We ran HSE06 on Bi3 Fe4 Gd1 O12 in Pm, No. 6 and found that its calculated band gap is 3.02 eV.
When Cd1 Mg1 Te4 Zn2 in I-42m, No. 121 is calculated with HSE06, the calculated band gap is 2.24 eV.
When P (elemental phosphorus) in P-3m1, No. 164 is calculated with HSE06, the calculated band gap is 0.80 eV. As measured, P (black phosphorus, Cmce) has a band gap of 0.3 eV (bulk).
We ran HSE06 on RbCuMnS2 in Cmme and found that its calculated band gap is 2.96 eV.
When Au1 Pt8 in Immm, No. 71 is calculated with r2SCAN+rVV10, the calculated band gap is 0.00 eV.
When CdP2 (cadmium diphosphide) in P-3m1, No. 164 is calculated with HSE06, the calculated band gap is 0.00 eV. In the lab, CdP2 (phase not stated) shows a band gap of 2.02 eV.
When Mg6 O8 Si1 in Fm-3m, No. 225 is calculated with HSE06, the calculated band gap is 6.85 eV.
When cubic strontium titanium oxide in Pm-3m, No. 221 is calculated with HSE06, the calculated band gap is 3.36 eV. Measurements on it find a band gap of 3.2 eV (powder, photoelectrochemical photocurrent spectrum).
We ran r2SCAN on Sc3O2N in Immm and found that its calculated band gap is 0.00 eV.
We ran r2SCAN+rVV10 on Cd1 Hg2 Se2 Te1 in Cmc21, No. 36 and found that its calculated band gap is 0.00 eV.
When Ca2 F1 P1 in I41/amd, No. 141 is calculated with HSE06, the calculated band gap is 1.84 eV.
We ran r2SCAN+rVV10 on Mg4Te3S in R3m and found that its calculated band gap is 2.39 eV.